First-principles data

O8 Si1 Ti3 in Pm was studied in HSE06, where its calculated largest spacing between adjacent energy levels near the Fermi level equals 4.308 eV and its calculated E_gap (HOMO-LUMO) equals 4.308 eV.
Within vdW-DF3-opt2, layered hexagonal MgMoN2 is found to have a calculated largest spacing between adjacent energy levels near the Fermi level of 0.775 eV and a calculated E_gap (HOMO-LUMO) of 0.775 eV.
In4Ga4Se7Te in Pm was studied in optB86b-vdW, where its calculated largest spacing between adjacent energy levels near the Fermi level equals 0.416 eV and its calculated E_gap (HOMO-LUMO) equals 0.416 eV.
In experiments on SnO2 (Pbcn), the band gap is 3.74 eV (film, optical transmission). Within MVS, alpha-PbO2-type SnO2 in Pbcn is found to have a calculated largest spacing between adjacent energy levels near the Fermi level of 2.517 eV and a calculated E_gap (HOMO-LUMO) of 2.517 eV.
Within HSEsol, substitutional aluminum on the boron site (Al_B) in B1 P1 Si2 in I-42d (1 out of 10) is found to have a calculated largest spacing between adjacent energy levels near the Fermi level of 0.855 eV and a calculated E_gap (HOMO-LUMO) of 0.855 eV.
Within HSE06, substitutional nitrogen on the sulfur site (N_S) in Rb1 S1 Tl1 in P3m1 (1 out of 9) is found to have a calculated largest spacing between adjacent energy levels near the Fermi level of 1.246 eV, a calculated E_gap (HOMO-LUMO) of 1.246 eV, a net μ_spin per cell of 1 Bohr magnetons and a maximum site-projected spin moment of 0.816 Bohr magnetons.
As2 Ba3 Ca3 P4 in P-62m was studied in HSE06, where its calculated largest spacing between adjacent energy levels near the Fermi level equals 0.748 eV and its calculated E_gap (HOMO-LUMO) equals 0.748 eV.
Within r2SCAN+rVV10, substitutional phosphorus on the nitrogen site (P_N) in Ba3 N2 Ni1 O1 in P4/mmm (1 out of 8) is found to have a calculated largest spacing between adjacent energy levels near the Fermi level of 0.223 eV and a calculated E_gap (HOMO-LUMO) of 0.223 eV.
Within HSE06, neutral antisite vanadium on the hafnium sublattice (site 2 of 2) in Hf2 O8 Ti1 V1 in Pmmm (supercell of 36 atoms) (remark: doubtful) is found to have a calculated largest spacing between adjacent energy levels near the Fermi level of 1.958 eV.
Measurements on Br1 In1 (Cmcm) find a band gap of 2.13 eV (an indirect exciton gap, at 2 K, by wavelength-modulated absorption, on a single crystal). Substitutional lead on the indium site (Pb_In) in Br1 In1 in Cmcm (1 out of 12) was studied in PBEsol+D3, where its calculated largest spacing between adjacent energy levels near the Fermi level equals 0.472 eV and its calculated E_gap (HOMO-LUMO) equals 0.000 eV.
Within r2SCANh, substitutional tellurium on the polonium site (Te_Po) in Br4 Cl2 Cs2 Po1 in I4/mmm (1 out of 4) is found to have a calculated largest spacing between adjacent energy levels near the Fermi level of 3.244 eV and a calculated E_gap (HOMO-LUMO) of 3.244 eV.
The neutral mercury self-interstitial (Hg_i) in Ac1 Hg1 I1 O6 in P312 (supercell of 27 atoms) was studied in PBEsol, where its calculated largest spacing between adjacent energy levels near the Fermi level equals 0.644 eV and its calculated E_gap (HOMO-LUMO) equals 0.644 eV.